First-principles data

At the DFT-PBEsol level, 2H-YCuO2 in P6_3/mmc (applied [11-20]–[1-100] shear of +3.6%) shows a calculated E_gap of 2.55 eV. When unstrained YCuO2 (phase not stated) is measured, the optical gap is 3.5 eV.
At the hybrid DFT (HSE06) level, tetragonal Rb2NiO2 in I4/mmm shows a calculated E_gap of 3.79 eV.
At the SCAN+rVV10 level, HfIrCu in Cmcm (-2.25% biaxial strain in the (010) plane, other dimensions held) shows a calculated E_gap of 0.00 eV.
According to DD-r2SCANH, cubic MgO2 in Pa-3 (uniaxial strain ∥ [001]: +3%) has a calculated E_gap of 8.83 eV. In experiments on MgO2 (Pa-3), the optical gap is 4.41 eV (nanostructure, UV-Vis absorption).
According to vdW-DF-cx, orthorhombic Ga4As3Bi in Amm2 has a calculated E_gap of 0.00 eV.
According to hybrid DFT (HSE06), GdIr2Si2 in I4/mmm (+1% biaxial strain in the (001) plane) has a calculated E_gap of 0.00 eV.
At the mBJ level, monoclinic Ti2CdCl4 in C2/m (under 2 GPa) shows a calculated E_gap of 0.00 eV.
At the PBE0 level, trigonal Ga3AlPAs3 in P3m1 (+2% biaxial (0001) strain at constant perpendicular cell length) shows a calculated E_gap of 2.05 eV.
According to MS-PBEl, Hf2RuRh in Fm-3m (on the lattice of Ti2RuRh) has a calculated E_gap of 0.00 eV.
According to DD-r2SCANH, C in Fd-3m (-2.4% uniaxial strain along [111]) has a calculated E_gap of 5.59 eV. Experimentally, C (diamond, Fd-3m) has a band gap of 5.47 eV (undoped).
At the TM level, Hf2ZrRu3Fe3Si3 in Imm2 shows a calculated E_gap of 0.49 eV.
At the hybrid DFT (HSE06) level, rhombohedral LuRhH6 in R-3m shows a calculated E_gap of 1.67 eV.
At the hybrid DFT (HSE06) level, tetragonal GaN in P4_2/mnm (under 4 GPa) shows a calculated E_gap of 3.33 eV. Experimentally, GaN (wurtzite, P63mc) at ambient pressure has a band gap of 3.4 eV (optical).
At the hybrid DFT (HSE06) level, rhombohedral InGa3AlN5 in R3m (-0.8% (0001) biaxial strain) shows a calculated E_gap of 1.96 eV.
According to hybrid DFT (HSE06), CuSbTe in Pmn21 has a calculated E_gap of 0.00 eV.
According to vdW-DF2, orthorhombic MgCdZn2O4 in Cmmm (applied [010]–[001] shear of +2.25%) has a calculated E_gap of 0.78 eV.
At the DD-PBE0 level, orthorhombic AuAlS2 in Pccm shows a calculated E_gap of 2.22 eV.
According to DFT (r2SCAN), ScSnTe in P4/nmm (+1% biaxial strain in the (001) plane) has a calculated E_gap of 0.00 eV.
At the hybrid DFT (HSE06) level, MgLa2TlN in P4/mmm shows a calculated E_gap of 0.00 eV.
At the HSEsol level, Ge2S3Te in Pm shows a calculated E_gap of 0.00 eV.
According to hybrid DFT (HSE06), tetragonal Cs2MgH4 in I4/mmm (+1.6% uniaxial deformation along [100], cell otherwise fixed) has a calculated E_gap of 3.92 eV.
According to hybrid DFT (HSE06), monoclinic Rb2HgBr3Cl in Cm (in the K2HgBr3Cl lattice) has a calculated E_gap of 3.19 eV.
According to DSH, monoclinic MgSnO3 in P2_1/m (uniaxial strain ∥ [010]: -1.6%) has a calculated E_gap of 5.96 eV. In the lab, MgSnO3 (phase not stated) shows an optical gap of 3.38 eV (film, direct allowed, spray-deposited from 1:1 Mg:Sn solution, annealed at 500 C, Tauc plot).
According to LC-ωPBE, rhombohedral Mo2SSe2Te in R3m (+2.4% biaxial (0001) strain at constant perpendicular cell length) has a calculated E_gap of 3.64 eV.